Crystal	Symmetry	Case	Functional	Remark	Result	expt.
manganese monogermanide	#191	-	PET-OMat-S (machine-learned potential)	-	V/N 15.0 Å3/atom	-
UFe4C4	I4/m	-	GGA-PBEsol	-	crystal density 9.633 g cm⁻³; nearest-neighbor distance averaged over all atoms 1.927 Å; cell length a 7.608 Å; unit-cell edge length c 3.035 Å; average distance from the Fe site to its 4 nearest neighbors 1.887 Å	-
Ag8Zr	I4/mmm	-	r²SCAN	-	theoretical bandgap energy 0.00 eV	-
Ca4TeSF4	Cmmm	-	r²SCAN	-	onset energy of strong light absorption (abs. coeff. 10/μm) 3.648 eV; reflectance (589 nm) 13.70 %; index of refraction at 589 nm 2.176; Im(ñ) at 589 nm 0.000; index of refraction at 193 nm 1.803; Im(ñ) at 193 nm 1.880	-
PtTiGeSi	#99	-	RPA@r2SCAN	-	enthalpy of formation -0.39 eV/atom	-
Sr2WTiO6	#12	-	TM	-	V/N 12.4 Å3/atom	-
La2MnAlO6	P4/mmm	-	LAK	-	total magnetic moment per atom 0.40 Bohr magnetons per atom	-
germanium carbide	#160	-	MS2	-	theoretical minimum direct band gap 3.479 eV	-
BaYCu2Sn2	#164	-	HSE	-	near-Fermi-level density of states (DOS, window half-width ≈ 0.2 eV) 0.343 states/eV per atom	-
ordered Ga2.5Al0.5NAs2	#8	-1.5% uniaxial strain along [001]	LDA	doubtful: the average over energy may be far from the value at the Fermi level itself, and can even change the other way	near-Fermi-level density of states (DOS, window half-width ≈ 0.4 eV) 0.037 states/eV per atom	-
Sc6PBi5	#12	-	GGA-PBEsol	-	V/N 24.7 Å3/atom	-
CdLi2SiTe4	I-42m	-	r²SCAN	without LO-TO splitting	top zone-centre optical mode 379 1/cm	-
InSnCu2	#187	-	HSE	-	near-Fermi-level density of states (DOS, window half-width ≈ 0.4 eV) 0.286 states/eV per atom	-
C6H9N3S2	#4	-3% biaxial strain in the (001) plane	optB88-vdW	-	theoretical bandgap energy 1.68 eV	-
beta-GaSe	P63/mmc	+1% uniaxial strain along [0001], other dimensions held	TASK	-	median optical excitation energy 5.997 eV	-
C8H20Cl4Se2Sn	#14	-	rVV10	-	V/N 11.7 Å3/atom	volume = 11.92 Å³/atom (120 K, diffraction)